DFT results

Crystal	Symmetry	System	experiment	Method	Bulk elastic modulus [GPa]
V2NbGa2	No. 127	-	-	PET-OMat-S (machine-learned potential)	156
Co4PdAl5	No. 123	-	-	PET-OMat-S (machine-learned potential)	169
chromium diphosphide (CrP2)	No. 194	-	-	DFT (r2SCAN)	150
AuRhS2	No. 13	-	-	optB88-vdW	107
AuSnSb	No. 156	-	-	DFT (r2SCAN)	62
AgCo4Ni3	No. 156	-	-	DFT-PBEsol	210
Ag3SbTe4	No. 12	-	-	PET-MAD-S 1.6 (machine-learned potential)	42
lanthanum titanium trioxide (LaTiO3)	No. 74	-	-	DFT-PBEsol	194
Zr2I5F	No. 38	-	-	rVV10	15
Ba6Bi3N2	No. 139	-	-	DFT-PBEsol	31
Cd3AsCl3	Pm	-	-	DFT (r2SCAN)	14
W2Ta2C3	No. 12	-	-	hybrid DFT (HSE06)	329
CuMnO2	No. 2	-	CuMnO2 (monoclinic distorted delafossite, C2/m): bulk modulus 116 GPa (powder, synchrotron XRD in diamond anvil cell)	DFT (r2SCAN)	131
Au3VS3Te	No. 160	-	-	DFT (r2SCAN)	34
Ta2CoSi2	No. 127	-	-	PET-OMat-S (machine-learned potential)	205
InGa4N5	No. 8	-	-	MACE-MPA-0 (machine-learned potential)	145
SnGeTe4	No. 112	-	-	MACE-MPA-0 (machine-learned potential)	16
TaWS4	No. 187	-	-	rev-vdW-DF2	63
Pb2CaNAs	No. 123	-	-	PET-OMat-S (machine-learned potential)	54
ZrTiTa2Nb4Ge4	No. 25	-	-	MACE-MPA-0 (machine-learned potential)	163
PtIn2	No. 140	-	-	DFT (r2SCAN)	107
EuAg2GeSi	No. 107	-	-	PET-OMat-S (machine-learned potential)	69
ZrNi2Cu3	No. 191	-	-	PET-OMat-S (machine-learned potential)	149
V4MoGe3	I4/mcm	-	-	DFT-PBEsol	199
K2BrI	P4/mmm	-	-	PET-OMat-S (machine-learned potential)	12
In2Ga2PSb3	No. 156	-	-	DFT-PBEsol	49
CaSnC2O6	No. 148	-	-	DFT (LDA)	87
Sc6Al2O	No. 225	-	-	PET-OMat-S (machine-learned potential)	77
Li2SiSeO6	No. 146	same cell size and shape as Li2SiTeO6	-	DFT (r2SCAN)	73
TaW4	No. 87	-	-	DFT-PBEsol	299
Ni3Sb	P63/mmc	-	-	DFT (r2SCAN)	186
potassium hexabromotitanate (K2TiBr6)	No. 87	-	-	PET-OMat-S+D3(BJ) (machine-learned potential)	16